First-principles data

formula, symmetry, experiment, theory, result
ZnC2O4·2H2O, C2/c, -, HSE06, calculated lowest direct bandgap 5.09 eV
SrNiO2, R-3, -, HSEsol, calculated lowest direct bandgap 3.61 eV; calculated fundamental gap including spin–orbit effects 3.50 eV; mass per unit volume 4.84 g/cm³; formation energy with respect to competing phases 180 meV per atom
Be3ReO2(OH)N2, Pm, -, HSE06, calculated lowest direct bandgap 3.09 eV
CsCa2Cl5, P-1, -, HSE06, calculated lowest direct bandgap 6.79 eV
Mo3S7Br4, R-3m, -, HSE06, calculated lowest direct bandgap 2.94 eV
TlSbO2, C2/c, -, r²SCAN+rVV10, calculated lowest direct bandgap 2.36 eV
Be2Al3As3Te2, R3m, -, r2SCAN, calculated lowest direct bandgap 2.04 eV
ordered Mg0.25Zn0.75S, P-43m, "Mg0.25Zn0.75S (alloy, P63mc): band gap = 3.95 eV (film, 300 K, optical transmission)", HSE06, calculated lowest direct bandgap 3.62 eV